AlGa₃As₄ in R3m, No. 160; PBEsol; V/N: 23 Å^3/atom
Cs₂Ge₂Cl₃Br₃ in Cm, No. 8, at 1 GPa; PBE; V/N: 33 Å^3/atom
Nb₂Zr₂HfN₅ in R3m, No. 160, at 12 GPa; PET-OMAD-S (machine-learned potential); V/N: 11 Å^3/atom
Ga₂NP in P6̄m2, No. 187; PBE+D3(BJ); V/N: 17 Å^3/atom
In₃PAs₂ in P3m1, No. 156, -2% uniaxial strain along [0001]; GFN1-xTB (tight binding); V/N: 27 Å^3/atom
GaEuMg in Pnma, No. 62; PBE+U; V/N: 27 Å^3/atom
Al₃Ga₂SbAs₄ in I4̄m2, No. 119; PET-OMat-S (machine-learned potential); V/N: 25 Å^3/atom
Pb₄SSeTe₂ in C2, No. 5; PBE; V/N: 32 Å^3/atom
cubic perovskite yttrium orthoaluminate; r²SCAN; V/N: 10 Å^3/atom [measured: YAlO3 (P63/mmc): volume 12.34 Å³/atom (diffraction)]
Ti₈CN₃ in C222, No. 21, at 4 GPa; PET-OMAD-S (machine-learned potential); V/N: 12 Å^3/atom
SnSi₃ in C2, No. 5; GFN1-xTB (tight binding); V/N: 20 Å^3/atom
Ag₂Mn₃Ge₃ in Pn3̄m, No. 224; PBE; V/N: 16 Å^3/atom
GeSi₃ in R3m, No. 160; Tersoff (force field); V/N: 21 Å^3/atom
Mg2CdHg3O6 in R3, +1% biaxial strain in the (0001) plane; r2SCAN+rVV10; V/N: 15 Å^3/atom
Ti₂Hf₂C₃N in R3̄m, No. 166, +1% biaxial strain in the (0001) plane; PBEsol; V/N: 11 Å^3/atom
Pb₂CGe in Cm, No. 8; PET-MAD-S 1.6 (machine-learned potential); V/N: 25 Å^3/atom